Calculated properties

With r2SCANh, we obtain for dolomite-type barium titanium borate (#148) a volume per atom of 12.0 Å3/atom. Experiment gives BaTi(BO3)2 (R-3) a volume of 11.92 Å³/atom (diffraction).
With r2SCAN, we obtain for ZnAlAsSe (#160) a volume per atom of 22.8 Å3/atom.
Calculations on Ra2MnTiO5 (#46) with r2SCAN+U yield a volume per atom of 15.7 Å3/atom.
With r2SCAN+U, we obtain for magnesite (magnesium carbonate) (#167) a volume per atom of 9.3 Å3/atom. When MgCO3 (R-3c) is measured, the volume is 9.31 Å³/atom (297 K, diffraction).
With r2SCAN, we obtain for Li2BeGeSe4 (I-4) a volume per atom of 21.6 Å3/atom.
Calculations on ErNiGa4 (#63) with PBEsol yield a volume per atom of 16.3 Å3/atom.
Calculations on K2Zn6O7 (#58) with r2SCAN yield a volume per atom of 13.0 Å3/atom. In experiments on K2Zn6O7 (P42nm), the volume is 13.20 Å³/atom (diffraction).
Calculations on Mg2InN (#59) with HSE06 yield a volume per atom of 16.7 Å3/atom.